Computed values

trigonal ordered WS0.5Se0.5Te (space group P3m1, No. 156) by rev-vdW-DF2 → computed band-gap energy 0.37 eV
fcc Rn, input structure in space group R-3m by r²SCAN+rVV10 → mean atomic volume 62.6 Å^3/atom
hexagonal Mg3Y3RhAgCu (space group P-6, No. 174) by HSE06 (remark: doubtful) → mean density of states in a window of roughly ±0.2 eV centred on EF 0.632 states/eV per atom
perovskite cadmium titanate (space group Pnma, No. 62) by MACE-MPA-0 (machine-learned potential) → E_form -2.38 eV per atom [observed: CdTiO3 (R-3): formation enthalpy -1231 kJ/mol (298 K, Barin's thermochemical tables)]
Sr4GeSeI2 (space group P2/m) by r²SCAN → mean atomic volume 36.8 Å^3/atom
cubic titanium trialuminide, uniaxial strain ∥ [110]: -3%, transverse dimensions constant by EAM (force field) → lowest optical-branch frequency at the BZ center (negative for an imaginary mode) 238.1 1/cm
La2Ni2SnSiP2 (space group P4mm) by PET-OMat-S (machine-learned potential) → E_form -0.88 eV per atom
monoclinic CrO2Cl2 (space group P2_1, No. 4), under 0.5 GPa pressure by LC-ωPBE → computed direct band gap 8.996 eV
monoclinic PdNb2S6 (space group C2/m, No. 12) by r²SCAN+D3(BJ) → d_min(Pd–first shell) 2.327 Å, longest Pd bond length in the first coordination shell 2.338 Å
orthorhombic MgLa3N (space group Pmmm, No. 47), -3% isotropic strain within the (010) plane by PBEsol → mean density of states in a window of roughly ±0.2 eV centred on EF 1.052 states/eV per atom, energy difference ΔE with respect to the unstrained lattice 11.21 meV/atom, direction-averaged in-plane stress σip (positive for tension) -2.258 GPa
orthorhombic SnH3Br (space group Pmn2_1, No. 31) by r²SCANh → computed direct band gap 4.829 eV
SrSbAsO6 (space group P-31m) by LDA → mean atomic volume 13.2 Å^3/atom
hexagonal Zr3IrCoNiAl3 (space group P-6, No. 174), +2.4% isotropic strain within the (0001) plane by SevenNet-0 (machine-learned potential) → energy difference ΔE with respect to the unstrained lattice 2.094 meV/atom, direction-averaged in-plane stress σip (positive for tension) 0.918 GPa
L12 PuPt3 by HSE12s (remark: doubtful) → mean density of states in a window of roughly ±0.2 eV centred on EF 0.640 states/eV per atom, electron spin polarization in an energy window around EF 91.92 %, max. atomic spin moment ms 4.194 μB
hexagonal ordered NaSe0.5S0.5 (space group P6_3mc, No. 186) by LMBJ (remark: doubtful) → hole effective mass mh* harmonically averaged over directions 1.421 m_e
HfV2C2 (space group C2) by PBEsol → computed band-gap energy 0.00 eV